{"formula": "Ge₃Ru₈SiTi₃V", "sg": "Pm3̄m", "xc": "DFT (r2SCAN)", "bulk modulus [GPa]": 252}
{"formula": "Ta2Mn3Ge", "sg": "P63/mmc", "xc": "DFT (r2SCAN)", "bulk modulus [GPa]": 180}
{"formula": "As₃Fe₂IrLi₃", "sg": "Pmmn", "xc": "DFT (r2SCAN)", "bulk modulus [GPa]": 64}
{"formula": "AcNiO3", "sg": "Pm-3m", "xc": "DFT (r2SCAN)", "bulk modulus [GPa]": 190}
{"formula": "B₇BrO₁₃Rh₃", "sg": "F4̄3c", "xc": "DFT (r2SCAN)", "bulk modulus [GPa]": 188}
{"formula": "Ca3La2Fe2Nb2As2N6S", "sg": "I4/mmm", "xc": "DFT (PBEsol)", "bulk modulus [GPa]": 102}
{"formula": "AuLiTe", "sg": "F4̄3m", "xc": "r2SCAN+rVV10", "bulk modulus [GPa]": 62}
{"formula": "Mn₄NbP₂", "sg": "P4₂/mnm", "xc": "DFT (r2SCAN)", "bulk modulus [GPa]": 153}
{"formula": "C₁₆H₂O₆N₁₆Se₁₈S₂", "sg": "P1̄", "xc": "r2SCAN+D4", "bulk modulus [GPa]": 10}
{"formula": "AlCoFeIn₂O₇", "sg": "P6₃mc", "xc": "r2SCAN+U", "bulk modulus [GPa]": 186}
{"formula": "Co₉Lu₆MnSi₂", "sg": "P3̄m1", "xc": "DFT (r2SCAN)", "bulk modulus [GPa]": 130}
{"formula": "Au₂BaS₂", "sg": "I4₁/amd", "xc": "DFT (r2SCAN)", "bulk modulus [GPa]": 39}
{"formula": "Al₄B₈Mn₈O₂₄PoS", "sg": "P4̄2m", "xc": "r2SCAN+U", "bulk modulus [GPa]": 142}
{"formula": "VO2", "sg": "P42/m", "xc": "r2SCAN+U", "bulk modulus [GPa]": 235, "measured": "VO2 (monoclinic M1, P21/c): bulk modulus = 213 GPa (300 K, high-pressure powder XRD)"}
{"formula": "BNNb₂", "sg": "Cmcm", "xc": "DFT (r2SCAN)", "bulk modulus [GPa]": 299}
{"formula": "LiAgTe", "sg": "I-4c2", "case": "no spin", "xc": "r2SCAN+rVV10", "bulk modulus [GPa]": 40}
{"formula": "As₂InK₃", "sg": "Ibam", "xc": "r2SCAN+rVV10", "bulk modulus [GPa]": 19}
{"formula": "CuF₆Pd₂", "sg": "P2₁/c", "xc": "r2SCAN+rVV10", "bulk modulus [GPa]": 71}
{"formula": "Ti3FeN", "sg": "Pm-3m", "xc": "DFT (PBEsol)", "bulk modulus [GPa]": 185}
{"formula": "B₄Co₃Mn", "sg": "Pm", "xc": "DFT (r2SCAN)", "bulk modulus [GPa]": 269}
{"formula": "CdCu₂GeS₂Se₂", "sg": "C2", "xc": "DFT (r2SCAN)", "bulk modulus [GPa]": 70}
{"formula": "AcGe₃V", "sg": "P6₃/mmc", "xc": "DFT (PBEsol)", "bulk modulus [GPa]": 103}
{"formula": "Mo₆S₂Se₆Ti", "sg": "R3̄", "xc": "DFT (r2SCAN)", "bulk modulus [GPa]": 73}
{"formula": "SiTc₂W", "sg": "Fm3̄m", "xc": "DFT (r2SCAN)", "bulk modulus [GPa]": 304}
{"formula": "CsCuTe₄", "sg": "P2₁3", "xc": "r2SCAN+rVV10", "bulk modulus [GPa]": 13}
{"formula": "H₃NiTa₂", "sg": "Fd3̄m", "xc": "DFT (r2SCAN)", "bulk modulus [GPa]": 188}
{"formula": "Ba₂Pb₂Sn₄Sr", "sg": "P3̄m1", "xc": "r2SCAN+rVV10", "bulk modulus [GPa]": 38}
{"formula": "As₃Rh", "sg": "Im3̄", "xc": "DFT (r2SCAN)", "bulk modulus [GPa]": 128, "measured": "bulk modulus = 130 GPa (skutterudite)"}
{"formula": "COTi₂", "sg": "R3̄m", "xc": "DFT (r2SCAN)", "bulk modulus [GPa]": 239}
{"formula": "Ta4Ni3PtB4", "sg": "Pm", "xc": "DFT (r2SCAN)", "bulk modulus [GPa]": 292}
{"formula": "Fe₁₀Ni₇O₂₄Ti", "sg": "C2/m", "xc": "DFT (r2SCAN)", "bulk modulus [GPa]": 201}
{"formula": "h-InMnO₃", "sg": "P6₃cm", "xc": "r2SCAN+U", "bulk modulus [GPa]": 185}